Computed values

According to PET-OMat-S (machine-learned potential), Sc3RuCoAl3Ga in Pm, monoclinic (Pm order with 33% unlike pairs) has an E_form of -0.6 eV/atom.

At the GGA-PBEsol level, CsRbCdNiF6 in F-43m, cubic (spins ferromagnetic) shows an E_form of -2.3 eV/atom.

According to r²SCAN, Hf2SiGe in Pmmm has an E_form of -0.5 eV/atom.

According to r²SCAN, Pb2HfZrF12 in C222, orthorhombic has an E_form of -3.6 eV/atom.

At the HSE level, Sr2InBi5 in Cmmm shows an E_form of -0.5 eV/atom.

At the SCAN+rVV10 level, V6MoFe in Cmmm, orthorhombic shows an E_form of -0.1 eV/atom.

At the HSE level, AuAsO4 in C2/c, monoclinic (remark: doubtful: two programs disagree under PBEsol) shows an E_form of -0.7 eV/atom.

At the mBEEF level, CsAsS3 in Immm, orthorhombic (remark: doubtful: it includes the strain energy of another functional's geometry) shows an E_form of -0.7 eV/atom.

At the PET-OMat-S (machine-learned potential) level, Fe2Ir in C2/m, monoclinic shows an E_form of 0.0 eV/atom.

At the r²SCAN level, CsK2F3 in P-3m1 shows an E_form of -2.9 eV/atom.

According to r²SCAN+rVV10, carbon dioxide in Pbcn, orthorhombic (remark: doubtful: it includes the strain energy of another functional's geometry) has an E_form of -1.3 eV/atom.

According to PET-OMAD-S (machine-learned potential), AgIn in Pm-3m, cubic has an E_form of 0.0 eV/atom.

According to GGA-PBEsol, MgRuGa in Cmcm, orthorhombic has an E_form of -0.2 eV/atom.

According to RPA@r²SCAN, mercury(II) sulfide in P63/mmc, hexagonal has an E_form of 0.0 eV/atom. Experimentally, HgS (phase not stated) has a formation enthalpy of -58.2 kJ/mol (298 K).

At the mBEEF level, ZrWNbC3 in P3m1, trigonal shows an E_form of -0.4 eV/atom.

At the HSE level, PdCu in R-3m, rhombohedral (remark: doubtful: it includes the strain energy of another functional's geometry) shows an E_form of -0.2 eV/atom. Experiment gives PdCu (Pm-3m) a formation enthalpy of -25.3 kJ/mol, or -0.131 eV/atom.

According to MACE-MPA-0 (machine-learned potential), 1T-tantalum disulphide (remark: doubtful: it includes the strain energy of another functional's geometry) has an E_form of -1.0 eV/atom. Experiment gives TaS2 (phase not stated) a formation enthalpy of -354 kJ/mol, or -1.223 eV/atom (298.15 K).

At the PET-OMat-S (machine-learned potential) level, MgHg2S3 in Cc, monoclinic shows an E_form of -0.5 eV/atom.

At the mBEEF level, La2In2Ge2O in I4/mmm, tetragonal (remark: doubtful: it includes the strain energy of another functional's geometry) shows an E_form of -0.9 eV/atom.

At the HSE06+D3(BJ) level, 1T-titanium disulphide (remark: doubtful: it includes the strain energy of another functional's geometry) shows an E_form of -1.5 eV/atom. Measurements on it find a formation enthalpy of -407.1 kJ/mol (hexagonal, 298 K).

According to PET-OMat-S (machine-learned potential), Fe6PtNi2 in P-3m1, trigonal has an E_form of 0.0 eV/atom.

At the r²SCAN level, MgZnSSe in P2/m shows an E_form of -1.1 eV/atom.

At the rVV10 level, Mo2Ti2S3Te5 in P3m1, trigonal shows an E_form of -0.6 eV/atom.

At the optB86b-vdW level, LiNbFeSn in F-43m, cubic shows an E_form of -0.3 eV/atom.

At the PET-OMat-S (machine-learned potential) level, Zr3Pd2Ni2Bi2P2 in Pm, monoclinic shows an E_form of -0.7 eV/atom.

At the PET-OMat-S (machine-learned potential) level, Au2InAsSe4 in I-4, tetragonal shows an E_form of -0.1 eV/atom.

According to GGA-PBEsol, CaMg2Ag4 in I4/mmm, tetragonal has an E_form of -0.2 eV/atom.

At the HSE level, ordered Cd0.75Hg0.25Te in Pc, monoclinic shows an E_form of -0.5 eV/atom.

At the r²SCAN level, Mn2Fe3Co2 in Cm, monoclinic (remark: doubtful) shows an E_form of 0.0 eV/atom.

According to PET-OMat-S (machine-learned potential), Ni3Ir2PtCu9 in Cm has an E_form of 0.0 eV/atom.

According to GGA-PBEsol, Sc3InGa2Al4N10 in C2, monoclinic has an E_form of -1.2 eV/atom.

At the r²SCAN level, NiNb2O6 in P-421m shows an E_form of -2.6 eV/atom.